* Ba₅Si (space group No. 123): optPBE-vdW cell volume per atom 51.0 A^3/atom
* Sr2AgBi (space group P4/mmm), P4/mmm order with 67% unlike pairs: PET-OMat-S (machine-learned potential) cell volume per atom 33.1 A^3/atom
* Li₂PtF₆ (space group No. 225): r2SCAN cell volume per atom 12.7 A^3/atom [observed: Li2PtF6 (P21/c): volume 11.02 Å³/atom (diffraction)]
* CuZn (space group No. 59): HISS (remark: doubtful: it relaxed to a cell whose proportions differ from the given one's by over 8%) cell volume per atom 13.0 A^3/atom [observed: CuZn (Pm-3m): volume 12.77 Å³/atom (diffraction)]